Simulation summary

crystal, space group, system, theory, remark, highest zone-center phonon [cm⁻¹], measured
B20 NiSi, P213, "-3% biaxial strain in the (001) plane, other dimensions held", MACE-MPA-0 (machine-learned potential), without LO-TO splitting, 428, "NiSi (Pnma): highest zone-centre phonon = 398 cm⁻¹ (film, Raman scattering at room temperature)"
SrRhSi, P4/nmm, -, DFT-r2SCAN, without LO-TO splitting, 358, -
orthorhombic Ni5Al, "Cmmm, orthorhombic", -1.5% strain applied along the [001] axis, DFT-r2SCAN, without LO-TO splitting, 348, -
InAlSe3, R3c, -, DFT-r2SCAN, without LO-TO splitting, 284, -
cubic HfTaNbCu, "F-43m, cubic", -, DFT-HSE06, without LO-TO splitting, 206, -
tetragonal Ni2B (dinickel boride), "I4/mcm, tetragonal", under 1.5 GPa pressure, DFT-HSE06, without LO-TO splitting, 465, -
tetragonal Cr3MnAl2, "P4mm, tetragonal", at the lattice parameters of Cr3MnGa2, DFT-r2SCAN, without LO-TO splitting, 425, -
orthorhombic Ti2TaMo3, "Cmm2, orthorhombic", -, DFT-PBEsol, without LO-TO splitting, 244, -
beta-indium monoselenide, "P6_3/mmc, hexagonal", +1% strain applied along the [1-100] axis, rVV10, without LO-TO splitting, 210, "unstrained InSe (P63/mmc): highest zone-centre phonon = 226.7 cm⁻¹ (single crystal, Raman)"
tetragonal Ni2AuAl, "P4/mmm, tetragonal", at the lattice parameters of Ni2AuGa, DFT-r2SCAN, without LO-TO splitting, 269, -
CdSnSTe, Pmm2, on the lattice of CdHgSTe, PET-OMAD-S (machine-learned potential), without LO-TO splitting, 287, -
rock-salt cadmium selenide, -, -, DFT-r2SCAN, without LO-TO splitting, 92, "CdSe (wurtzite, P63mc): zone-centre TO phonon = 20.5 meV (4 K)"
In3AlNP3, Cm, -, DFT-PBEsol, without LO-TO splitting, 477, -
smithsonite (zinc carbonate), -, under 3 GPa pressure, DFT-PBEsol, without LO-TO splitting, 1416, "ZnCO3 (R-3c) at ambient pressure: highest zone-centre phonon = 1408 cm⁻¹ (powder, Raman)"
tetragonal TaNbCu3In3, "P4mm, tetragonal", -, DFT-PBEsol, without LO-TO splitting, 227, -
tetragonal ordered BeS0.8Te0.2, "I-4m2, tetragonal", -, DFT (LDA), without LO-TO splitting, 639, -